First-principles data

## lanthanum iridium phosphide LaIrP [I4$_{1}$md, no. 109]
r2SCAN, Reuss's bound at 300 K results
bulk modulus (Reuss bound) at 300 K calculated with r²SCAN: 131.7 GPa

## lutetium molybdenum oxide LuMoO$_{4}$ [P$\bar{1}$, no. 2]
r2SCAN, Reuss's bound at 300 K results
bulk modulus (Reuss bound) at 300 K calculated with r²SCAN: 104.6 GPa

## Cr3Si-type Mo$_{3}$Os
r2SCAN, Reuss's bound at 300 K results
bulk modulus (Reuss bound) at 300 K calculated with r²SCAN: 296.3 GPa

## SrTe$_{3}$O$_{8}$ [C2/c, no. 15]
r2SCAN, Reuss's bound at 300 K results
bulk modulus (Reuss bound) at 300 K calculated with r²SCAN: 41.8 GPa

## copper aluminum sulfide Cu$_{2}$AlS$_{3}$ [Cc, no. 9]
r2SCAN, Reuss's bound at 300 K results
bulk modulus (Reuss bound) at 300 K calculated with r²SCAN: 82.5 GPa

## Zn3Ta2O8 [C2/c]
r2SCAN, Reuss's bound at 300 K results
bulk modulus (Reuss bound) at 300 K calculated with r²SCAN: 128.3 GPa

## MnPd4 [Cmmm]
r2SCAN, Reuss's bound at 300 K results
bulk modulus (Reuss bound) at 300 K calculated with r²SCAN: 156.4 GPa

## sigma-phase Nb$_{2}$Pt
r2SCAN, Reuss's bound at 300 K results
bulk modulus (Reuss bound) at 300 K calculated with r²SCAN: 220.5 GPa

## B20 manganese monosilicide [P2$_{1}$3, no. 198]
r2SCAN, Reuss's bound at 300 K results
bulk modulus (Reuss bound) at 300 K calculated with r²SCAN: 169.5 GPa
measured: bulk modulus = 164 GPa

## chalcopyrite copper aluminum telluride
r2SCAN, Reuss's bound at 300 K results
bulk modulus (Reuss bound) at 300 K calculated with r²SCAN: 53.9 GPa

## A15 Mo$_{3}$Sn [Pm$\bar{3}$n, no. 223]
r2SCAN, Reuss's bound at 300 K results
bulk modulus (Reuss bound) at 300 K calculated with r²SCAN: 223.4 GPa

## ordered TiSn$_{0.25}$Si$_{0.75}$ [P2$_{1}$/m, no. 11]
r2SCAN, Reuss's bound at 300 K results
bulk modulus (Reuss bound) at 300 K calculated with r²SCAN: 128.8 GPa